## NbW$_{3}$MoC$_{5}$ [P3m1], neutral vacant C site (Va$_{\mathrm{C}}$) (site 3 of 5), pure-element reservoirs, 40-atom supercell
DFT (PBEsol) results
defect formation enthalpy ΔH$_{f}$: 2.63 eV

## Sn$_{2}$TiO$_{4}$ [P4$_{2}$/mbc], substitutional Sc impurity at the Sn site (Sc$_{\mathrm{Sn}}$), 1 in every 8 substituted
DFT-LDA results
remark: doubtful
net μ$_{spin}$ per cell: 0.190 Bohr magnetons
maximum site-projected spin moment: 0.070 Bohr magnetons

## Fe$_{2}$CoPd$_{3}$(110) [P4/mmm], thickness t = 11.2 Å
EAM (force field) results
γ$_{surf}$: 1.73 J m⁻²

## RbCdInCl6 [P312], (11-20) surface, 13.3 Å film
DFT (PBEsol) results
γ$_{surf}$: 0.16 J m⁻²

## MgMn$_{2}$Cl$_{6}$ [C2/m], 2D slab, 1 ML
DFT-LDA results
remark: not the ground state; doubtful: it includes the strain energy of another functional's geometry
heat of formation: -1.46 eV/atom

## BaZrO$_{3}$(10$\bar{1}$0) [R$\bar{3}$c], thickness t = 6.8 Å
HSE06 hybrid DFT results
calculated electronic band gap: 5.22 eV
expt.: bulk BaZrO3 (perovskite, Pm-3m): band gap 5.0 eV (powder, optical spectroscopy)

## Ti$_{2}$Rh(110) [I4/mmm], thickness t = 10.7 Å
vdW-DF-cx results
work function: 3.76 eV

## BaTi$_{4}$S$_{8}$ [R$\bar{3}$m]
WC results
DOS near E$_{F}$ (about ±0.4 eV): 0.536 states/eV per atom

## ordered CdS$_{0.8}$Se$_{0.2}$(100) [I$\bar{4}$], thickness t = 4.6 Å
DFT-LDA results
conduction band minimum below the vacuum level: 4.59 eV

## Cd$_{2}$ZnSeTe$_{2}$(010) [Cmc2$_{1}$], thickness t = 7.6 Å
HSE06 hybrid DFT results
γ$_{surf}$: 0.23 J m⁻²

## MgPtPdAl [F-43m], (110) surface, 17.4 Å film
r2SCAN meta-GGA results
mean nearest-neighbour distance: 2.632 Å
separation of the film's two opposite outermost atomic planes: 15.80 Å
minimum atomic pair distance r$_{min}$: 2.544 Å

## Ta$_{2}$CrB$_{6}$ [P6/mmm], substitutional C impurity at the B site (C$_{\mathrm{B}}$) (site 1 of 2), 1 in every 24 substituted
HSE06 hybrid DFT results
substitution energy: 3.15 eV

## SrTcO$_{3}$(110) [C2/m], thickness t = 10.4 Å
r2SCAN meta-GGA results
ionisation energy: 3.78 eV

## Sc$_{2}$HfNiCu$_{2}$Al$_{3}$(010) [Amm2], thickness t = 17.9 Å
mBEEF results
DOS near E$_{F}$ (about ±0.2 eV): 0.579 states/eV per atom

## TaPt$_{2}$ [Immm], neutral vacant Pt site (Va$_{\mathrm{Pt}}$), 27-atom supercell, Ta-rich conditions
TM results
remark: doubtful: it includes the strain energy of another functional's geometry
defect formation enthalpy ΔH$_{f}$: 1.97 eV

## CaMgAgGa(110) [F$\bar{4}$3m], thickness t = 12.2 Å
r2SCAN+SOC results
DOS near E$_{F}$ (about ±0.2 eV): 0.458 states/eV per atom

## Co2Cu5 [I4/mmm]
MACE-MPA-0 (machine-learned potential) results
K$_{0}$: 141 GPa

## RbAg$_{2}$Cl$_{3}$ [Immm]
MACE-MPA-0+D3(BJ) (machine-learned potential) results
G$_{H}$: 7.84 GPa
Young's modulus (Voigt–Reuss–Hill average): 21.27 GPa
Poisson's ratio (Hill): 0.356
polycrystalline longitudinal sound velocity: 2.866 km/s
speed of sound (shear waves, polycrystal): 1.354 km/s
elastic Debye temperature θ$_{D}$: 152.4 K

## CsZnAs(010) [C2/m], thickness t = 6.3 Å
LDA+U results
calculated direct band gap: 0.711 eV

## BaAg2HfSe4 [I222]
HSE06 hybrid DFT results
calculated electronic band gap: 1.65 eV

## Zr$_{3}$VIn$_{2}$C$_{2}$(11$\bar{2}$0) [P3m1], thickness t = 8.1 Å
DFT (PBEsol) results
work function: 3.32 eV

## In4Se3S [P-3m1], neutral Se vacancy (site 1 of 3), 48-atom cell, from the pure elements
HSE06+D3(BJ) results
remark: doubtful: it includes the strain energy of another functional's geometry
defect formation enthalpy ΔH$_{f}$: 2.80 eV

## Zr$_{2}$VS$_{4}$Te$_{2}$ [Cm], neutral H in an interstitial position (H$_{\mathrm{i}}$), simulation box of 27 atoms
HISS results
net μ$_{spin}$ per cell: 5.006 Bohr magnetons
maximum site-projected spin moment: 1.892 Bohr magnetons

## ordered Mg$_{7}$In$_{0.5}$Ga$_{0.5}$ [P4/mmm], substitutional Al impurity at the Ga site (Al$_{\mathrm{Ga}}$), 1 in every 4 substituted
r2SCAN meta-GGA results
substitution energy: 0.33 eV

## CuBiS$_{2}$(100) [Fdd2], thickness t = 9.5 Å
HISS results
conduction band minimum below the vacuum level: 3.49 eV

## Ag2CuSnSe4 (100) surface [I-42m, no. 121], 8.5 Å thick layer
r2SCAN+D3(BJ) results
DOS near E$_{F}$ (about ±0.2 eV): 0.447 states/eV per atom

## NaLi$_{2}$LaBi$_{2}$ [C2/m], substitutional Ca impurity at the Na site (Ca$_{\mathrm{Na}}$), 1 in every 4 substituted
r2SCAN+D3(BJ)-ATM results
remark: doubtful
net μ$_{spin}$ per cell: 0.332 Bohr magnetons
maximum site-projected spin moment: 0.044 Bohr magnetons

## CaNiAl(010) [Pbcm], thickness t = 11.2 Å
DFT (PBEsol) results
γ$_{surf}$: 1.51 J m⁻²

## CsHg$_{2}$TlSe$_{4}$ [I222]
DFT (PBEsol) results
speed of sound (shear waves, polycrystal): 1.084 km/s
elastic Debye temperature θ$_{D}$: 111.6 K

## Ca$_{2}$GaSi(110) [Amm2], thickness t = 8.9 Å
WC results
work function: 3.31 eV

## TiSi$_{2}$ [P3$_{2}$12], substitutional As impurity at the Ti site (As$_{\mathrm{Ti}}$), 1 in every 9 substituted
mBEEF results
DOS near E$_{F}$ (about ±0.4 eV): 0.393 states/eV per atom

## Ti2As [P31m], neutral Ti vacancy (12-fold site), 54-atom cell
DFT-LDA results
DOS near E$_{F}$ (about ±0.4 eV): 0.813 states/eV per atom